Simulation summary

Within PBEsol+U, Zn substituting for In in InGaN2 (R3m) (1 in 7) is found to have a calculated max. energy gap near EF of 0.286 eV and a calculated HOMO-LUMO gap of 0.000 eV. As measured, In0.5Ga0.5N (alloy, wurtzite, P63mc) has a band gap of 1.75 eV (film, 295 K, optical absorption).